Calculations on In2GaAlAs4 (R3m) with GW (G0W0 from r2SCAN) yield a calculated band-gap energy of 0.96 eV.
With rev-vdW-DF2, we obtain for TiWGe (P-62m) a calculated band-gap energy of 0.00 eV.
Calculations on SrCaAl2Si2O8F2 (C2) with GW (G0W0 from r2SCAN) yield a calculated band-gap energy of 8.19 eV.
Calculations on GaAgSSe (I2<sub>1</sub>2<sub>1</sub>2<sub>1</sub>) (fixed AgInSSe cell) with HSE06 yield a calculated band-gap energy of 1.48 eV. Experiment gives GaAgSSe (alloy, I-42d) a band gap of 2.33 eV (nanostructure, UV-vis absorption edge extrapolation).
Calculations on RbO<sub>3</sub>Cl (P2<sub>1</sub>/m) (fixed KO<sub>3</sub>Cl cell) with HSE06 yield a calculated band-gap energy of 7.48 eV.
Calculations on CuY<sub>2</sub>Te (R3m) with r²SCAN yield a calculated band-gap energy of 0.00 eV.
With HISS, we obtain for SnW<sub>2</sub>Se<sub>3</sub>S<sub>2</sub>Te (Cm) a calculated band-gap energy of 0.75 eV.
With rev-vdW-DF2, we obtain for HgCdMgTe<sub>3</sub> (Cm) a calculated band-gap energy of 0.58 eV.
With HSE06, we obtain for Sn2Ge2Te3Se5 (P1) a calculated band-gap energy of 0.61 eV.
With HSE06, we obtain for SnNiIn (F-43m) a calculated band-gap energy of 0.00 eV.
With HSE06, we obtain for Mg3AgCu2 (P4/mmm) a calculated band-gap energy of 0.00 eV.
Calculations on Sc4AuIn3 (P4/mmm) with PBEsol yield a calculated band-gap energy of 0.00 eV.
With HSE06, we obtain for Cu<sub>2</sub>YLa (Amm2) (fixed LaYPd<sub>2</sub> cell) a calculated band-gap energy of 0.00 eV.
Calculations on Ti<sub>2</sub>Zr<sub>2</sub>GeSi (P4mm) (under biaxial strain of +2% in the (001) plane) with OFR2 yield a calculated band-gap energy of 0.00 eV.
Calculations on Hf2RhPt3 (P4mm) with HSE06 yield a calculated band-gap energy of 0.00 eV.
With AM05, we obtain for M'-TaLuO<sub>4</sub> (under biaxial strain of +2.4% in the (100) plane) a calculated band-gap energy of 4.18 eV.
With LDA, we obtain for InMnNO (Pmc2<sub>1</sub>) (fixed MgInNO cell) a calculated band-gap energy of 0.00 eV.
With HSE03, we obtain for Sc<sub>2</sub>CdO (R3m) a calculated band-gap energy of 0.00 eV.
With HSE03, we obtain for MoW<sub>2</sub>GeC<sub>4</sub> (P3m1) (under biaxial strain of -0.5% in the (11-20) plane) a calculated band-gap energy of 0.00 eV.
With OFR2, we obtain for NbWRhAl (P4mm) a calculated band-gap energy of 0.00 eV.
With mBEEF, we obtain for Tl<sub>2</sub>KRbCl<sub>4</sub> (P2/m) a calculated band-gap energy of 4.29 eV.
Calculations on NiHf<sub>6</sub>Ge<sub>2</sub> (P-62m) (+1% uniaxial strain parallel to [0001]) with PBEsol yield a calculated band-gap energy of 0.00 eV.
With PBEsol, we obtain for GaB2Sb3 (P3m1) a calculated band-gap energy of 0.00 eV.
With HSE06, we obtain for AlCuRu<sub>2</sub> (Pmmm) (fixed Pt<sub>2</sub>CuAl cell) a calculated band-gap energy of 0.00 eV.